compound	space group	system	functional	remark	result	experimental value
Ta4AuC2As	#187	-	DFT (PBEsol)	-	electronic DOS in a window of about ±0.2 eV centered on the Fermi energy 0.357 states/eV per atom; G_H 115.5 GPa; E_VRH 297.8 GPa; elastic modulus C11 366.2 GPa; elastic modulus C12 121.9 GPa; elastic modulus C13 193.4 GPa	-
TiRhPtAu	#47	in the unit cell of ZrRhPtAu	hybrid DFT (HSE06)	-	electronic DOS in a window of about ±0.2 eV centered on the Fermi energy 0.161 states/eV per atom; average band velocity magnitude at E_F 4.260 10⁵ m/s	-
tetragonal rutile vanadium dioxide	-	+1.5% biaxial strain in (110), no Poisson relaxation	DFT (r2SCAN)	-	average nearest-neighbor distance 1.922 Å; shortest O–X distance (X in the first shell) 1.917 Å; first-shell O bond distance (max.) 1.974 Å	-
SrNiAuZn	#160	-	MACE-MPA-0 (machine-learned potential)	-	lowest ω_opt(Γ) (< 0 if imaginary) 65.27 1/cm	-
4H-elemental silver	#194	under uniaxial strain of +1.2% in the [11-20] direction	hybrid DFT (HSE06)	without LO-TO splitting	highest optical phonon frequency at Γ 151 1/cm	-
FeLa2TiO6	#14	-	SevenNet-l3i5 (machine-learned potential)	without LO-TO splitting	highest optical phonon frequency at Γ 639 1/cm	-
C15 NbCr2	-	under uniaxial strain of +1.6% in the [001] direction	DFT (PBEsol)	-	volume 13.6 Å³/atom	unstrained NbCr2 (Fd-3m): volume = 14.13 Å³/atom (diffraction)
Zr2N	#164	-	vdW-DF-cx	doubtful: it includes the strain energy of another functional's geometry	ΔH_f -1.35 eV per atom	-